formula	space group	system	functional	result	expt.
DyCd₂ intermetallic	No. 191	-	r2SCAN, harmonic	lowest zone-center optical phonon frequency from r2SCAN (imaginary modes shown as negative) 71 cm-1; highest optical phonon frequency at the Gamma point calculated with r2SCAN without LO/TO splitting 156 cm-1; lowest phonon frequency at cell-doubling wave vectors from r2SCAN (negative values denote imaginary modes) 33 cm-1; largest imaginary phonon frequency (r2SCAN, given as negative, 0 if none) -9 cm-1; highest phonon frequency calculated with r2SCAN 163 cm-1	-
lanthanum iron oxide La₃FeO₆	No. 36	element: O	harmonic phonons (r2SCAN, with PBEsol+U's Born charges)	lowest zone-center optical phonon frequency from r2SCAN (imaginary modes shown as negative) 67 cm-1; highest optical phonon frequency at the Gamma point calculated with r2SCAN without LO/TO splitting 634 cm-1; lowest phonon frequency at cell-doubling wave vectors from r2SCAN (negative values denote imaginary modes) 49 cm-1; largest imaginary phonon frequency (r2SCAN, given as negative, 0 if none) 0 cm-1; highest phonon frequency calculated with r2SCAN 638 cm-1; mode-averaged phonon frequency ω_avg from the r2SCAN meta-GGA 284 cm-1	-
TlLaTe4	P4/nbm	-	r2SCAN+rVV10, harmonic	lowest zone-center optical phonon frequency from r2SCAN (imaginary modes shown as negative) 9 cm-1; highest optical phonon frequency at the Gamma point calculated with r2SCAN without LO/TO splitting 182 cm-1; lowest phonon frequency at cell-doubling wave vectors from r2SCAN (negative values denote imaginary modes) 24 cm-1; largest imaginary phonon frequency (r2SCAN, given as negative, 0 if none) 0 cm-1; highest phonon frequency calculated with r2SCAN 182 cm-1; mode-averaged phonon frequency ω_avg from the r2SCAN meta-GGA 85 cm-1	-
titanium tin oxide TiSnO₄	No. 65	-	r2SCAN, harmonic	lowest zone-center optical phonon frequency from r2SCAN (imaginary modes shown as negative) -104 cm-1; highest optical phonon frequency at the Gamma point calculated with r2SCAN without LO/TO splitting 785 cm-1; lowest phonon frequency at cell-doubling wave vectors from r2SCAN (negative values denote imaginary modes) -93 cm-1; largest imaginary phonon frequency (r2SCAN, given as negative, 0 if none) -104 cm-1; highest phonon frequency calculated with r2SCAN 810 cm-1	-
praseodymium molybdenum nitride PrMoN₂	No. 62	-	r2SCAN, harmonic	lowest zone-center optical phonon frequency from r2SCAN (imaginary modes shown as negative) 51 cm-1; highest optical phonon frequency at the Gamma point calculated with r2SCAN without LO/TO splitting 645 cm-1; lowest phonon frequency at cell-doubling wave vectors from r2SCAN (negative values denote imaginary modes) 34 cm-1; largest imaginary phonon frequency (r2SCAN, given as negative, 0 if none) 0 cm-1; highest phonon frequency calculated with r2SCAN 646 cm-1; mode-averaged phonon frequency ω_avg from the r2SCAN meta-GGA 328 cm-1	-
NaB6	Pm-3m	-	r2SCAN, harmonic	lowest zone-center optical phonon frequency from r2SCAN (imaginary modes shown as negative) 140 cm-1; highest optical phonon frequency at the Gamma point calculated with r2SCAN without LO/TO splitting 1304 cm-1; lowest phonon frequency at cell-doubling wave vectors from r2SCAN (negative values denote imaginary modes) 117 cm-1; largest imaginary phonon frequency (r2SCAN, given as negative, 0 if none) 0 cm-1; highest phonon frequency calculated with r2SCAN 1304 cm-1; mode-averaged phonon frequency ω_avg from the r2SCAN meta-GGA 560 cm-1	-
brannerite-type zinc metavanadate	No. 12	-	r2SCAN, harmonic	lowest zone-center optical phonon frequency from r2SCAN (imaginary modes shown as negative) 74 cm-1; highest optical phonon frequency at the Gamma point calculated with r2SCAN without LO/TO splitting 950 cm-1; lowest phonon frequency at cell-doubling wave vectors from r2SCAN (negative values denote imaginary modes) 34 cm-1; largest imaginary phonon frequency (r2SCAN, given as negative, 0 if none) 0 cm-1; highest phonon frequency calculated with r2SCAN 987 cm-1; mode-averaged phonon frequency ω_avg from the r2SCAN meta-GGA 398 cm-1	highest zone-centre phonon = 914 cm⁻¹ (powder, Raman)
lithium palladium telluride LiPd₆Te	No. 139	-	r2SCAN, harmonic	lowest zone-center optical phonon frequency from r2SCAN (imaginary modes shown as negative) 97 cm-1; highest optical phonon frequency at the Gamma point calculated with r2SCAN without LO/TO splitting 366 cm-1; lowest phonon frequency at cell-doubling wave vectors from r2SCAN (negative values denote imaginary modes) 52 cm-1; largest imaginary phonon frequency (r2SCAN, given as negative, 0 if none) 0 cm-1; highest phonon frequency calculated with r2SCAN 374 cm-1; mode-averaged phonon frequency ω_avg from the r2SCAN meta-GGA 154 cm-1	-
titanium vanadium carbide TiV₂C₂	No. 166	element: C	r2SCAN, harmonic	lowest zone-center optical phonon frequency from r2SCAN (imaginary modes shown as negative) 158 cm-1; highest optical phonon frequency at the Gamma point calculated with r2SCAN without LO/TO splitting 673 cm-1; lowest phonon frequency at cell-doubling wave vectors from r2SCAN (negative values denote imaginary modes) 78 cm-1; largest imaginary phonon frequency (r2SCAN, given as negative, 0 if none) 0 cm-1; highest phonon frequency calculated with r2SCAN 727 cm-1; mode-averaged phonon frequency ω_avg from the r2SCAN meta-GGA 428 cm-1	-
LaNiCuSn₂ intermetallic	No. 129	-	r2SCAN, harmonic	lowest zone-center optical phonon frequency from r2SCAN (imaginary modes shown as negative) 31 cm-1; highest optical phonon frequency at the Gamma point calculated with r2SCAN without LO/TO splitting 226 cm-1; lowest phonon frequency at cell-doubling wave vectors from r2SCAN (negative values denote imaginary modes) 15 cm-1; largest imaginary phonon frequency (r2SCAN, given as negative, 0 if none) 0 cm-1; highest phonon frequency calculated with r2SCAN 231 cm-1; mode-averaged phonon frequency ω_avg from the r2SCAN meta-GGA 130 cm-1	-
strontium tungsten oxide SrW₄O₁₂	No. 229	-	r2SCAN+rVV10, harmonic	lowest zone-center optical phonon frequency from r2SCAN (imaginary modes shown as negative) 41 cm-1; highest optical phonon frequency at the Gamma point calculated with r2SCAN without LO/TO splitting 917 cm-1; lowest phonon frequency at cell-doubling wave vectors from r2SCAN (negative values denote imaginary modes) 42 cm-1; largest imaginary phonon frequency (r2SCAN, given as negative, 0 if none) 0 cm-1; highest phonon frequency calculated with r2SCAN 989 cm-1; mode-averaged phonon frequency ω_avg from the r2SCAN meta-GGA 377 cm-1	-
pyrochlore gadolinium zirconate	-	-	harmonic phonons (r2SCAN, with PBEsol's Born charges)	lowest zone-center optical phonon frequency from r2SCAN (imaginary modes shown as negative) 39 cm-1; highest optical phonon frequency at the Gamma point calculated with r2SCAN without LO/TO splitting 769 cm-1; lowest phonon frequency at cell-doubling wave vectors from r2SCAN (negative values denote imaginary modes) 40 cm-1; largest imaginary phonon frequency (r2SCAN, given as negative, 0 if none) 0 cm-1; highest phonon frequency calculated with r2SCAN 779 cm-1; mode-averaged phonon frequency ω_avg from the r2SCAN meta-GGA 317 cm-1	-
Y₂SeCl₂	No. 166	-	r2SCAN+D4, harmonic	lowest zone-center optical phonon frequency from r2SCAN (imaginary modes shown as negative) 98 cm-1; highest optical phonon frequency at the Gamma point calculated with r2SCAN without LO/TO splitting 251 cm-1; lowest phonon frequency at cell-doubling wave vectors from r2SCAN (negative values denote imaginary modes) -20 cm-1; highest phonon frequency calculated with r2SCAN 260 cm-1	-
GeTeS	No. 14	-	r2SCAN+D4, harmonic	lowest zone-center optical phonon frequency from r2SCAN (imaginary modes shown as negative) 35 cm-1; highest optical phonon frequency at the Gamma point calculated with r2SCAN without LO/TO splitting 407 cm-1; lowest phonon frequency at cell-doubling wave vectors from r2SCAN (negative values denote imaginary modes) 9 cm-1; largest imaginary phonon frequency (r2SCAN, given as negative, 0 if none) 0 cm-1; highest phonon frequency calculated with r2SCAN 409 cm-1; mode-averaged phonon frequency ω_avg from the r2SCAN meta-GGA 175 cm-1	-
SnAsS	No. 2	-	r2SCAN+rVV10, harmonic	lowest zone-center optical phonon frequency from r2SCAN (imaginary modes shown as negative) 56 cm-1; highest optical phonon frequency at the Gamma point calculated with r2SCAN without LO/TO splitting 352 cm-1; lowest phonon frequency at cell-doubling wave vectors from r2SCAN (negative values denote imaginary modes) 20 cm-1; largest imaginary phonon frequency (r2SCAN, given as negative, 0 if none) 0 cm-1; highest phonon frequency calculated with r2SCAN 355 cm-1; mode-averaged phonon frequency ω_avg from the r2SCAN meta-GGA 169 cm-1	-
4H-SnS2	P63mc	element: Sn	r2SCAN+rVV10, harmonic	lowest zone-center optical phonon frequency from r2SCAN (imaginary modes shown as negative) 27 cm-1; highest optical phonon frequency at the Gamma point calculated with r2SCAN without LO/TO splitting 362 cm-1; lowest phonon frequency at cell-doubling wave vectors from r2SCAN (negative values denote imaginary modes) 19 cm-1; largest imaginary phonon frequency (r2SCAN, given as negative, 0 if none) 0 cm-1; highest phonon frequency calculated with r2SCAN 362 cm-1; mode-averaged phonon frequency ω_avg from the r2SCAN meta-GGA 212 cm-1	SnS2 (P-3m1): highest zone-centre phonon = 339 cm⁻¹ (single crystal, room-temperature far-infrared reflectivity)